Computed values

We ran PET-OMat-S (machine-learned potential) on manganese silicon nitride (Pna2_1, No. 33) (under biaxial strain of -1% in the (010) plane) and found that its volume is 11.0 Å3/atom. In the lab, unstrained MnSiN2 (Pna21) shows a volume of 10.89 Å³/atom (diffraction).

When LiErSe2 (R-3m, No. 166) (under biaxial strain of -1.2% in the (0001) plane) is calculated with LDA, the average electron speed at the Fermi level is 0.352 10⁵ m/s and the max. atomic spin moment m_s is 2.625 μ_B.

We ran GGA-PBEsol on Sr2HfZrO6 (P4/mmm, No. 123) (under 6 GPa) and found that its elastic modulus C33 is 412.6 GPa and its elastic modulus C44 is 81.03 GPa.

When ordered AlP0.2As0.8 (R3m, No. 160) (under biaxial strain of +0.5% in the (0001) plane) is calculated with GGA-PBEsol, the conduction-band effective mass is 0.32 m_0.

When MgZn2O3 (P3m1, No. 156) (-3% (0001) biaxial strain, out-of-plane dimension fixed) is calculated with CHGNet 0.3.0 (machine-learned potential), the strain energy per atom is 19.84 meV atom⁻¹ and the average of the two in-plane principal stresses (tension taken as positive) is -9.155 GPa.

We ran AM05 on Al3InP4 (Amm2) (Ima2 order) (remark: doubtful: it includes the strain energy of another functional's geometry) and found that its formation enthalpy is -0.44 eV per atom.

When HfTa3C4 (Pm-3m, No. 221) is calculated with SevenNet-0 (machine-learned potential), the aggregate compressional wave velocity V_P is 6.003 km s⁻¹, the speed of sound (shear waves, polycrystal) is 3.143 km s⁻¹ and the θ_D^el is 463.6 K.

We ran MACE-MPA-0 (machine-learned potential) on ordered Ta0.5Nb0.5Co3 (Fm-3m, No. 225) and found that its G_H is 112.8 GPa, its aggregate Young's modulus Y (VRH) is 292.2 GPa, its elastic modulus C11 is 340.9 GPa, its elastic modulus C12 is 186.8 GPa, its elastic modulus C44 is 145.6 GPa and its polycrystalline Poisson's ratio ν (Hill average) is 0.295.

When ordered WS0.5Se1.5 (P2/m, No. 10) (under biaxial strain of +2% in the (001) plane) is calculated with GFN1-xTB (tight binding), the volume is 19.0 Å3/atom.

When InGaAlSb3 (Imm2, No. 44) (uniaxial strain ε = +1% along [001]) is calculated with GGA-PBEsol, the frequency of the lowest Γ-point optical mode (negative values denote imaginary frequencies) is 41.04 cm⁻¹.

When MnAl (Pm-3m) is calculated with GGA-PBEsol, the volume is 12.4 Å3/atom.

When HfWTi2Si4 (Pm) (+0.8% uniaxial strain along [100]) is calculated with GGA-PBE, the near-Fermi-level density of states (DOS, window half-width ≈ 0.2 eV) is 0.530 states/eV per atom.

We ran LDA on corundum-type titanium sesquioxide and found that its volume is 10.0 Å3/atom. Experimentally, it has a volume of 10.53 Å³/atom (diffraction).

When BaZrO2I2 (P4mm) is calculated with SevenNet-0+D3(BJ) (machine-learned potential), the volume is 24.0 Å3/atom.

We ran GGA-PBEsol on Re2Co4TlGa (R-3m, No. 166) (remark: not the ground state) and found that its near-Fermi-level density of states (DOS, window half-width ≈ 0.2 eV) is 1.032 states/eV per atom, its degree of spin polarisation around E_F is 4.69 % and its max. atomic spin moment m_s is 1.122 μ_B.

We ran r²SCAN on Y3Si6N11 (P4bm, No. 100) (under 3 GPa) and found that its relative volume change is -1.898 %.

We ran PBE+D3(BJ) on ordered SnS1.5Se0.5 (P3m1, No. 156) (under 1 GPa) and found that its relative volume change is -3.071 %.

We ran MS2 on a sheet of antimony(III) sulfide (+4.8% uniaxial strain along the shortest lattice vector) and found that its E_vac − E_VBM is 5.87 eV.

We ran PET-OMat-S (machine-learned potential) on Ir3Pd (Pm-3m, No. 221) and found that its K_0 is 286 GPa.

When TiTaNb2Ir8 (R3m, No. 160) (with the lattice vectors of TiTaNb2Co8) is calculated with r²SCAN, the near-Fermi-level density of states (DOS, window half-width ≈ 0.4 eV) is 0.822 states/eV per atom.

When sodium fluoride (P6_3/mmc, No. 194) is calculated with LDA, the K_0 is 48 GPa. Measurements on NaF (rocksalt, Fm-3m) find a bulk modulus of 46.5 GPa (293 K).

We ran HSE06@PBE on ordered Hf0.75Zr0.25O2 (P-42m, No. 111) (-2.25% (001) biaxial strain, out-of-plane dimension fixed) and found that its theoretical minimum direct band gap is 6.564 eV.

We ran GGA-PBE on rock-salt TlBr (Fm-3m) (-1.2% uniaxial strain along [001]) and found that its volume is 38.4 Å3/atom. In experiments on unstrained TlBr (Pm-3m), the volume is 31.52 Å³/atom (diffraction).

When Na2ZnGe (Cmcm) (+3.6% shear strain between [010] and [100]) is calculated with GGA-PBE, the strain energy per atom is 1.001 meV atom⁻¹ and the shear stress σ_s is 0.346 GPa.